Computed values

At the r²SCAN level, FeCoNi2B4 (space group Pm, #6) shows an average DOS within approximately ±0.2 eV of the Fermi level of 0.362 states/eV per atom. According to PBEsol, ZrTaTi2Si4 (space group Pmm2) (at 12 GPa) has a unit-cell parameter a of 3.565 Å, a unit cell dimension b of 7.462 Å, a c-axis lattice parameter of 4.292 Å, a ρ of 6.984 g/cm3, a mean nearest-neighbor separation of 2.549 Å and a shortest Ta–neighbor distance in the first coordination shell of 2.638 Å. At the CHGNet 0.3.0 (machine-learned potential) level, SnC2O6 (space group C2, #5) (+2.25% [001]/[010] shear strain) shows a strain-induced change in total energy of 0.605 meV/atom and a τ of 0.835 GPa. At the MACE-MPA-0 (machine-learned potential) level, LaNi3B2 (space group P6/mmm, #191) shows an elastic stiffness c44 of 75.60 GPa, a VRH Poisson's ratio of 0.296, a longitudinal wave velocity of the polycrystalline aggregate of 6.134 km s⁻¹, a S-wave velocity of the polycrystalline material of 3.303 km s⁻¹ and a Debye characteristic temperature from elastic data of 478.9 K. At the PBEsol level, In4NPAs2 (space group Cm) (remark: doubtful) shows a GH of 25.76 GPa, a Hill-averaged Young's modulus of 68.51 GPa, a VRH Poisson's ratio of 0.330, a Vickers hardness (empirical model) of 3.890 GPa, a longitudinal wave velocity of the polycrystalline aggregate of 4.220 km s⁻¹ and a S-wave velocity of the polycrystalline material of 2.127 km s⁻¹. At the LDA level, Rb2AuInI6 (space group P4/mmm, #123) (remark: doubtful: it includes the strain energy of another functional's geometry) shows a ΔEf of -1.0 eV per atom. According to r²SCAN, Cd2MnFeF10 (space group P21/c, #14) has a net magnetization of 0.0 μ_B/atom. At the LDA level, HfZrO4 (space group I41/a, #88) shows an atomic volume of 11 Å3/atom. At the PBEsol level, beta-Mg3As2 (space group P-3m1, #164) shows a GH of 26.00 GPa, a Hill-averaged Young's modulus of 67.68 GPa, an elastic stiffness c11 of 101.7 GPa, an elastic stiffness c12 of 48.65 GPa and an elastic stiffness c13 of 29.82 GPa. At the vdW-DF level, NaAgGeO3 (space group Pmm2, #25) (remark: doubtful) shows a mh* (harmonic average over directions) of 1.221 m₀. According to PET-OMat-S (machine-learned potential), tetragonal WO3 (space group P4/ncc, #130) (at 4 gigapascals) has a lowest optical-branch frequency at the BZ center (negative for an imaginary mode) of -37.91 cm⁻¹. According to PBEsol, TiO2-II (biaxial ε∥ = -1%, (010) plane) has a unit-cell parameter a of 4.496 Å, a unit cell dimension b of 5.556 Å, a c-axis lattice parameter of 4.837 Å, a ρ of 4.390 g/cm3, a mean nearest-neighbor separation of 1.864 Å and a shortest Ti–neighbor distance in the first coordination shell of 1.864 Å. In the lab, TiO2 (Pbcn) shows a = 4.531, b = 5.501, c = 4.906 Å (powder, on the paper's own axes). In the lab, unstrained TiO2 (α-PbO2 type, orthorhombic, Pbcn) shows a density of 4350 kg/m³ (theoretical (X-ray) density). At the PBE level, Al5As3Sb2 (space group C2, #5) shows a ρ of 3.847 g/cm3, a mean nearest-neighbor separation of 2.530 Å, a unit-cell parameter a of 13.23 Å, a unit cell dimension b of 5.931 Å, a c-axis lattice parameter of 9.363 Å and a cell angle beta (conventional cell) of 134.9 °. According to PBEsol, Ta6NbC7 (space group R-3m, #166) (biaxial ε∥ = +2%, (0001) plane) has an average DOS within approximately ±0.4 eV of the Fermi level of 0.323 states/eV per atom, a strain-induced change in total energy of 16.97 meV/atom and an avg. in-plane stress (+ = tension) of 12.07 GPa. At the PBEsol level, InAl3O6 (space group R-3, #148) (fixed GaAl3O6 cell) shows a K0 of 252 GPa. According to MACE-MPA-0 (machine-learned potential), Pb2HfTaO6 (space group P4/mmm) has a lowest optical-branch frequency at the BZ center (negative for an imaginary mode) of -64.28 cm⁻¹. According to r²SCAN, a freestanding sheet of GeSSe (biaxial strain ε∥ = +1.6%) (remark: doubtful) has a VBM depth below vacuum of 6.2 eV. At the PBE level, TaNbN2 (space group P-3m1, #164) shows a K0 of 317 GPa. At the PBE level, WMoSi4 (space group C2/m) (+2.25% biaxial strain in the (001) plane) shows a maximum distance from W to its first-shell neighbors of 2.690 Å and a perpendicular strain ε⊥ along the (001) normal of -0.984 %. At the r²SCAN level, defect chalcopyrite HgGa2Se4 (biaxial ε∥ = -1%, (110) plane) shows an atomic volume of 26 Å3/atom. At the PBEsol level, PbF2 (space group Fm-3m) shows an atomic volume of 17 Å3/atom. As measured, it has a volume of 17.46 Å³/atom (diffraction). According to PET-OMat-S (machine-learned potential), rutile ZnF2 (space group P42/mnm) has an atomic volume of 12 Å3/atom. As measured, it has a volume of 11.55 Å³/atom (diffraction). At the AM05 level, Y2Ga3N5 (space group R-3m, #166) shows a ΔEf of -0.8 eV per atom. At the PBEsol level, cubic perovskite RbPbI3 shows a mh* (harmonic average over directions) of 0.111 m₀, a GH of 6.96 GPa, a Hill-averaged Young's modulus of 18.40 GPa, an elastic stiffness c11 of 42.48 GPa and an elastic stiffness c12 of 4.41 GPa. At the GW (G0W0 from PBE) level, Al3PAs2 (space group I-4m2, #119) shows a theoretical Eg (direct) of 2.483 eV. At the PBEsol level, Hf3Ta3BC5 (space group Cm, #8) shows a unit-cell parameter a of 13.98 Å, a unit cell dimension b of 3.205 Å, a c-axis lattice parameter of 6.434 Å, a ρ of 13.60 g/cm3, a mean nearest-neighbor separation of 2.242 Å and a cell angle beta (conventional cell) of 103.3 °. At the PBEsol level, Cr3Si-type Nb3Al shows a ρ of 7.474 g/cm3, a mean nearest-neighbor separation of 2.646 Å, a unit-cell parameter a of 5.140 Å and an average distance from the Al site to its 12 nearest neighbors of 2.874 Å. In experiments on it, the density is 7.3 g/cm³ (A15) and a = 5.186 Å (cubic). According to PBEsol, CoBi (space group P63/mmc, #194) has a theoretical Eg of 0.0 eV. Measurements on CoBi (phase not stated) find a band gap of 0 eV (a metal, no gap). At the PBEsol level, HfZr2N3 (space group P-3m1, #164) shows a unit-cell parameter a of 3.204 Å, a c-axis lattice parameter of 7.866 Å, a ρ of 9.571 g/cm3 and a mean nearest-neighbor separation of 2.252 Å. According to CHGNet 0.3.0 (machine-learned potential), LaRu3Si2 (space group P6/mmm, #191) (at 4 gigapascals) (remark: without LO-TO splitting) has a highest optical phonon frequency at Γ of 349 cm⁻¹. According to LDA, marcasite-type FeSe2 (space group Pnnm) has a theoretical Eg of 0.2 eV. Experimentally, it has a band gap of 1.0 eV (orthorhombic). According to r²SCAN, ZnTlGe (space group P63mc, #186) has a theoretical Eg of 0.0 eV.